Calculated properties

monoclinic Pt1 S1 Se1 (C2/m, no. 12), +2.4% biaxial strain parallel to (100), zero out-of-plane strain by optPBE-vdW (remark: without LO-TO splitting) -> maximum zone-center phonon frequency (no LO-TO splitting) 301 1/cm
trigonal Cu2 In1 La1 O4 (P$\bar{3}$m1, no. 164) by HSE (remark: without LO-TO splitting) -> maximum zone-center phonon frequency (no LO-TO splitting) 709 1/cm
tetragonal Mo1 Ni2 Ru2 (I4mm, no. 107), strained +1.5% in shear between [001] and [110] by r²SCAN (remark: without LO-TO splitting) -> maximum zone-center phonon frequency (no LO-TO splitting) 250 1/cm
orthorhombic Ni1 Y1 (Cmcm, no. 63) by HSE (remark: doubtful: it relaxed to a cell whose proportions differ from the given one's by over 8%; without LO-TO splitting) -> maximum zone-center phonon frequency (no LO-TO splitting) 178 1/cm
tetragonal YVO$_{4}$ (yttrium orthovanadate) (P4/nbm, no. 125) by GGA-PBEsol (remark: without LO-TO splitting) -> maximum zone-center phonon frequency (no LO-TO splitting) 801 1/cm; vs observed: YVO4 (I41/amd): highest zone-centre phonon 892 cm⁻¹ (Raman scattering)
rhombohedral Cd1 Hg1 Te5 Zn3 (R3m, no. 160) by Stillinger-Weber (force field) (remark: without LO-TO splitting) -> maximum zone-center phonon frequency (no LO-TO splitting) 270 1/cm
monoclinic Al3 In4 P6 Sb1 (Cm, no. 8), strained +3% in shear between [001] and [010] by PET-OMAD-S (machine-learned potential) (remark: without LO-TO splitting) -> maximum zone-center phonon frequency (no LO-TO splitting) 422 1/cm
Ti4MoWAl6 (C2/m), +0.8% uniaxial strain along [010] by GGA-PBEsol (remark: without LO-TO splitting) -> maximum zone-center phonon frequency (no LO-TO splitting) 365 1/cm
Nb5Ir (Cmmm) by HSE (remark: without LO-TO splitting) -> maximum zone-center phonon frequency (no LO-TO splitting) 259 1/cm
NiSi2 (P4/mmm) by HSE (remark: without LO-TO splitting) -> maximum zone-center phonon frequency (no LO-TO splitting) 494 1/cm
cubic O1 Sc3 Zn1 (Pm$\bar{3}$m, no. 221) by SevenNet-l3i5 (machine-learned potential) (remark: without LO-TO splitting) -> maximum zone-center phonon frequency (no LO-TO splitting) 350 1/cm
orthorhombic Ba1 Li2 Se2 Sn1 Te2 (Fmm2, no. 42) by GGA-PBEsol (remark: without LO-TO splitting) -> maximum zone-center phonon frequency (no LO-TO splitting) 329 1/cm
trigonal Ga2 In3 N6 Sc1 (P3m1, no. 156) by HSE (remark: without LO-TO splitting) -> maximum zone-center phonon frequency (no LO-TO splitting) 707 1/cm
SrMgPdGe2 (I-4m2) by HSE03 (remark: without LO-TO splitting) -> maximum zone-center phonon frequency (no LO-TO splitting) 278 1/cm
tetragonal Ba1 In3 Mg1 (I$\bar{4}$m2, no. 119) by SevenNet-0 (machine-learned potential) (remark: without LO-TO splitting) -> maximum zone-center phonon frequency (no LO-TO splitting) 166 1/cm
trigonal Cd1 Mg5 S5 Se1 (P3m1, no. 156) by PET-OMAD-S (machine-learned potential) (remark: without LO-TO splitting) -> maximum zone-center phonon frequency (no LO-TO splitting) 388 1/cm
ilmenite lithium niobate, strained +1.5% in shear between [1$\bar{1}$00] and [11$\bar{2}$0] by GGA-PBEsol (remark: without LO-TO splitting) -> maximum zone-center phonon frequency (no LO-TO splitting) 774 1/cm; vs observed: unstrained LiNbO3 (R-3): highest zone-centre phonon 738 cm⁻¹ (powder, Raman scattering)
monoclinic Br1 Co1 F1 (P2$_{1}$/m, no. 11) by r2SCAN+rVV10 (remark: without LO-TO splitting) -> maximum zone-center phonon frequency (no LO-TO splitting) 380 1/cm
cubic titanium disulfide, -1.5% (110) biaxial strain by r²SCAN (remark: without LO-TO splitting) -> maximum zone-center phonon frequency (no LO-TO splitting) 390 1/cm
γ-nickel orthosilicate, +1.6% biaxial strain parallel to (110), zero out-of-plane strain by rigid-ion Morse (force field) (remark: without LO-TO splitting) -> maximum zone-center phonon frequency (no LO-TO splitting) 859 1/cm; vs observed: unstrained Ni2SiO4 (spinel, Fd-3m): highest zone-centre phonon 849 cm⁻¹ (Raman)
orthorhombic Cs1 Li2 O4 Rb1 Zn2 (C222, no. 21), uniaxial strain ε = -1% along [001] by r2SCAN+D3(BJ)-ATM (remark: without LO-TO splitting) -> maximum zone-center phonon frequency (no LO-TO splitting) 570 1/cm
tetragonal ordered Ge$_{0.25}$Si$_{0.75}$C (P$\bar{4}$m2, no. 115), [001] axis strained by +3%, remaining dimensions unchanged by r²SCAN (remark: without LO-TO splitting) -> maximum zone-center phonon frequency (no LO-TO splitting) 885 1/cm
rhombohedral F6 Li2 Mo1 Na1 (R$\bar{3}$, no. 148), uniaxial strain ε = +3% along [0001] by MACE-MPA-0 (machine-learned potential) (remark: without LO-TO splitting) -> maximum zone-center phonon frequency (no LO-TO splitting) 493 1/cm
Ba5Sb2OTe (P4/mmm) by HSE (remark: without LO-TO splitting) -> maximum zone-center phonon frequency (no LO-TO splitting) 221 1/cm